Compound, Space group, Case, Functional, Remark, Work function φ [eV], lab value
Fe4Ni, Fmmm, "(010) face, 8.0 Å thin film", PBEsol, -, 4.6, -
FeNiB2, Pmn21, "(100) face, 9.2 Å thin film", PBE, doubtful, 5.1, -
gamma-molybdenum monocarbide, -, "(11-20) face, 7.3 Å thin film", PBEsol, -, 4.3, MoC (phase not stated): work function = 3.8 eV
PtAuSn8, C222, "(010) face, 11.8 Å thin film", r2SCAN, -, 4.2, -
2H-TaS2, P63/mmc, "sheet, 3 layers", LDA, -, 6.2, TaS2 (P63/mmc): work function = 5.6 eV
TiTaSi2, P-6m2, "(010) face, 8.7 Å thin film", r2SCAN, -, 3.5, -
Tl2VCS, P-6m2, "(11-20) face, 6.9 Å thin film", LDA, -, 3.8, -
ZrVSe2Te2, Pm, "isolated sheet, 1 ML", r2SCAN, doubtful, 5.1, -
Ti3O5, -, "(001) film, about 10 Å thick", PBEsol, -, 3.2, -
Cr2MoS6, C2/m, "sheet, 1 layer", rev-vdW-DF2, -, 5.7, -
rhombohedral bismuth, R-3m, "(0001) face, 15.3 Å thin film", LDA, -, 4.3, "Bi (R-3m): work function = 4.22 eV (relatively uncertain, photoemission)"
MnP-type tungsten phosphide, -, "(100) face, 11.4 Å thin film", PBE, -, 4.9, -